DFT results

Sc2CS in R3m by PBE (remark: without LO-TO splitting) -> highest zone-center phonon frequency 650 cm⁻¹
BaCaMg2O4 in P4/mmm by PBE -> mean electron effective mass 0.29 electron masses
trigonal ordered Sn0.5Si0.5C in P3m1, no. 156, under biaxial strain of -2.25% in the (0001) plane, other dimensions fixed by RPBE+D3 -> energy relative to the unstrained cell 18.54 meV/atom, mean in-plane stress, positive in tension -10.23 GPa
Ga2TeSe in P3m1 by PBE+D3(BJ) -> density 5.268 g/cm³, mean distance to the nearest neighbour 2.517 Å, lattice constant a 3.934 Å, lattice constant c 32.55 Å
rhombohedral WS2, -3% (0001) biaxial strain by PBE+D3(BJ) -> energy relative to the unstrained cell 31.82 meV/atom, mean in-plane stress, positive in tension -10.14 GPa
rutile SnO2 in P42/mnm, no. 136 by AM05 (remark: without LO-TO splitting) -> highest zone-center phonon frequency 717 cm⁻¹ [measured: highest zone-centre phonon = 776 cm⁻¹ (rutile, B2g Raman)]
SnSi3C2Ge2 in Pm, +3.6% shear strain between [001] and [010] by PET-MAD-S 1.6 (machine-learned potential) -> energy relative to the unstrained cell 3.952 meV/atom, shear stress 2.195 GPa
Ni8In3Bi in P-6m2 by MACE-MPA-0 (machine-learned potential) -> formation energy 0.03 eV per atom
WMoSTe2Se in Pmn21, +2.4% biaxial strain in the (010) plane by MACE-MPA-0+D3(BJ) (machine-learned potential) -> energy relative to the unstrained cell 12.91 meV/atom, mean in-plane stress, positive in tension 3.899 GPa
monoclinic NbTaK6Se16 in C2, no. 5, +2% (001) biaxial strain by PBE -> volume 32.2 Å³ per atom
rhombohedral HgBaSe2 in R-3m, no. 166 by PBEsol -> lowest optical phonon at the zone centre (negative if imaginary) 51.23 cm⁻¹
Sn2S3Se in P3m1 by LDA -> calculated band gap 0.45 eV
tetragonal AlGa2InP4 in P-4m2, no. 115 by GFN1-xTB (tight binding) -> volume 22.9 Å³ per atom
orthorhombic AlSb in Pmmn, no. 59, -0.8% (100) biaxial strain by PBE -> calculated band gap 0.00 eV [measured: unstrained AlSb (phase not stated): band gap = 1.6 eV (indirect, approximate absorption edge, optical absorption)]
monoclinic SnHfO4 in P2/c, no. 13 by PBE -> mean electron effective mass 0.43 electron masses
cubic TlCsCl3 in Fm-3m, no. 225, -2% strain applied along the [111] axis by r2SCAN -> volume 34.8 Å³ per atom
wurtzite AlN in P63mc, no. 186 by LDA -> lowest optical phonon at the zone centre (negative if imaginary) 238.9 cm⁻¹, mean electronic relative permittivity 4.476 [measured: electronic permittivity = 4.6]
tetragonal Co6MoTa in P4/mmm, no. 123, at p = 7.5 GPa by EAM (force field) -> volume 11.8 Å³ per atom
orthorhombic WHfO5 in Pmn21, no. 31, -1.2% strain applied along the [100] axis by HSE06@PBE -> calculated smallest direct gap 2.619 eV
tetragonal GaAgS2, -2% (001) biaxial strain by PBE -> lattice constant a 5.656 Å, lattice constant c 10.91 Å, density 4.600 g/cm³, mean distance to the nearest neighbour 2.369 Å, shortest distance from Ag to its first shell of neighbours 2.540 Å, longest distance from Ag to its first shell of neighbours 2.540 Å [measured: unstrained GaAgS2 (I-42d): a = 5.755 Å; unstrained GaAgS2 (chalcopyrite, I-42d): density = 4.72 g/cm³ (X-ray)]
monoclinic ordered Mg0.25Zn0.75O in Cc, no. 9 by PBE (remark: doubtful: it includes the strain energy of another functional's geometry) -> energy relative to the Cm order with 42% unlike pairs 0.099 meV/atom
Pb2HfTiO6 in P4/mmm, at 5 GPa by HSE06 -> calculated band gap 2.85 eV
trigonal MoV2TaCN3 in P3m1, no. 156, +2.4% (0001) biaxial strain by PBEsol -> density of states at the Fermi level 0.298 states/eV per atom
hexagonal CoMn in P-6m2, no. 187 by LDA -> volume 9.8 Å³ per atom
orthorhombic Sn4Ir in Ccce, no. 68, -0.75% (001) biaxial strain by PBEsol -> volume 22.5 Å³ per atom [measured: unstrained Sn4Ir (I41/acd): volume = 22.66 Å³/atom (diffraction)]
tetragonal Ni4Co3Fe3 in P4mm, no. 99, ε = +2% along [001], all other strain components zero by SevenNet-0 (machine-learned potential) -> energy relative to the unstrained cell 3.518 meV/atom, uniaxial stress, positive in tension 5.102 GPa
hexagonal Ti3Mg2O8 in P63mc, no. 186, +1.5% strain applied along the [0001] axis by SevenNet-l3i5 (machine-learned potential) -> energy relative to the unstrained cell 1.050 meV/atom, uniaxial stress, positive in tension 2.014 GPa
Ni4SeTe3 in P-6m2 by PBE (remark: doubtful: the average over energy may be far from the value at the Fermi level itself, and can even change the other way) -> density of states within about 0.4 eV of the Fermi level 0.683 states/eV per atom
cubic Cs3Sb in Fm-3m, -1.2% uniaxial strain along [110] by PBEsol -> density 4.692 g/cm³, mean distance to the nearest neighbour 3.903 Å, shortest distance from Sb to its first shell of neighbours 3.902 Å, longest distance from Sb to its first shell of neighbours 3.920 Å, mean transverse strain 0.410 % [measured: unstrained Cs3Sb (cubic, Fm-3m): density = 4.4 g/cm³]
monoclinic AlGa7P3As5 in Pm, no. 6, +2% (001) biaxial strain by PBEsol -> mean electron effective mass 0.06 electron masses
trigonal Al5InAs6 in P31m, no. 157 by PBEsol+D3 -> calculated smallest direct gap 1.587 eV
HgZnSe2 in P3m1, -0.8% biaxial strain in the (10-10) plane by MACE-MPA-0 (machine-learned potential) -> energy relative to the unstrained cell 0.813 meV/atom, mean in-plane stress, positive in tension -0.599 GPa